GGA-PBEsol run on MgBeZn2S4 (space group R3m), V_Mg⁰ defect, 32-atom cell (remark: doubtful: the moment doesn't fit the electron count, so bands are partly filled on this k-mesh) finished: calculated widest gap near the Fermi level = 2.561 eV, calculated gap between filled and empty levels = 0.000 eV
r2SCAN+rVV10 run on ordered Sn0.5Si0.375Ge0.125O2 (space group Imm2) (remark: doubtful: the cell and its end members may not have kept one structure) finished: energy of mixing from SnGeO4 and SnSiO4 in the Immm structure = -5.991 meV/atom
SevenNet-0+D3(BJ) (machine-learned potential) run on orthorhombic CsPbBr3 (space group Pnma) finished: volume = 37.6 Å³ per atom [experiment: volume = 39.66 Å³/atom (293 K, diffraction)]
r2SCAN+rVV10 run on Ti2NbVO8 (space group C222) (remark: doubtful: it includes the strain energy of another functional's geometry) finished: formation energy = -3.12 eV per atom
GGA-PBE run on Ti2Ag (space group I4/mmm) finished: calculated band gap = 0.00 eV
r²SCAN run on Ti3PdSi4 (space group Pm) finished: density of states within about 0.4 eV of the Fermi level = 0.582 states/eV per atom
GGA-PBE run on Ti8C5 (space group R-3m), V_Ti⁰ defect (4-fold site), 26-atom cell, Ti-rich (remark: doubtful: it includes the strain energy of another functional's geometry) finished: formation energy = 6.10 eV
LDA run on (110) alpha-Sn surface (space group Fd-3m), 6.9 Å film, hydrogen-capped finished: ionization potential = 4.63 eV
PBE+D3(BJ) run on ordered Sn0.5Ge0.5SSe (space group Pm) finished: bulk modulus = 38 GPa
GGA-PBE run on Li16Nb2N8O (space group R-3), S_N defect (site 1 of 2), 1 in 8 finished: substitution energy = 0.98 eV
BLYP run on (010) WTiSi2 surface (space group P-6m2), 8.9 Å film finished: work function = 3.57 eV
PBE+D4 run on ordered In0.375Ga0.625Te0.375Se0.625 (space group P3m1), V_Se⁰ defect (site 1 of 5), 48-atom cell finished: calculated gap between filled and empty levels = 0.000 eV
HSE06@PBE run on As2S3 (space group P-1), sheet, 1 layer finished: electron affinity = 3.10 eV
LDA run on Ga2O3, (100) film, about 12 Å thick, with Al for the outermost Ga finished: ionization potential = 7.09 eV
LDA run on wurtzite AlP (space group P63mc), (10-10) surface, 13.4 Å film finished: electron affinity = 4.20 eV
GGA-PBE run on ZrSiTe (space group P4/nmm), Te_i⁰ defect, 24-atom cell, from the pure elements (remark: doubtful: it includes the strain energy of another functional's geometry) finished: formation energy = 4.81 eV
MS2 run on (111) face-centered cubic Au surface, 14.1 Å film (remark: doubtful: it includes the strain energy of another functional's geometry) finished: surface energy = 1.03 J/m² [experiment: Au (fcc, Fm-3m): mean surface energy = 1.4 J/m²]
PET-OMat-S (machine-learned potential) run on HfNbS4 (space group P-3m1), neutral S vacancy (next to 3 Hf), 24-atom cell, from the pure elements (remark: doubtful: it includes the strain energy of another functional's geometry) finished: formation energy = 3.26 eV
LDA run on Ge4SSe3, neutral Ge vacancy (next to 2 S and 3 Se) in a sheet, 32-atom cell, from the pure elements (remark: doubtful) finished: formation energy = 1.09 eV
r²SCAN run on TiW2CN2 (space group P-6m2) finished: density of states within about 0.4 eV of the Fermi level = 0.224 states/eV per atom
GGA-PBEsol run on (10-10) hcp Ru surface (space group P6_3/mmc), 9.4 Å film (remark: doubtful: it includes the strain energy of another functional's geometry) finished: surface energy = 3.56 J/m²
PBE+D3(BJ) run on β-Si3N4 (space group P63/m), (0001) surface, 4.4 Å film finished: ionization potential = 5.84 eV
LDA run on Ti4CN3 (space group Pmmm), V_Ti⁰ defect (site 1 of 3), 32-atom cell finished: mean outward shift of the defect site's first shell of neighbours = 0.044 Å, largest shift of a host atom = 0.067 Å
RPBE run on FeSi2 (space group Fm-3m), (111) surface, 9.3 Å film (remark: doubtful) finished: net magnetic moment = 0.00 μB per atom
PET-OMat-S (machine-learned potential) run on SrCaCrReO6 (space group F-43m) (remark: doubtful: the cell and its end members may not have kept one structure) finished: energy of mixing from Sr2CrReO6 and Ca2CrReO6 in the Fm-3m structure = 2.210 meV/atom
GGA-PBEsol run on L12 TiPt3 finished: volume = 14.8 Å³ per atom [experiment: volume = 14.80 Å³/atom (diffraction)]
GGA-PBEsol run on CsSi (space group Cmcm) finished: lattice constant a = 5.586 Å, lattice constant b = 13.37 Å, lattice constant c = 3.897 Å, density = 3.674 g/cm³, mean distance to the nearest neighbour = 3.010 Å, shortest distance between two atoms = 2.346 Å
GGA-PBE run on GaAl3O6 (space group R-3), (11-20) surface, 4.8 Å film finished: electron affinity = 3.93 eV
PW91 run on (001) Rh surface (space group Fm-3m), 11.5 Å film finished: density of states within about 0.2 eV of the Fermi level = 1.527 states/eV per atom
SevenNet-0 (machine-learned potential) run on ordered YNi4Ga0.5Al0.5 (space group Cmmm), C_i⁰ defect, 36-atom cell, from the pure elements finished: formation energy = 0.98 eV
GGA-PBE run on Ta6AuSb (space group Pm-3) finished: volume = 18.3 Å³ per atom
GGA-PBE run on BaCoMnGe2 (space group Fdd2) (remark: doubtful) finished: density of states within about 0.2 eV of the Fermi level = 0.644 states/eV per atom, spin polarisation near the Fermi level = 8.06 %, largest spin moment on one atom = 2.697 μB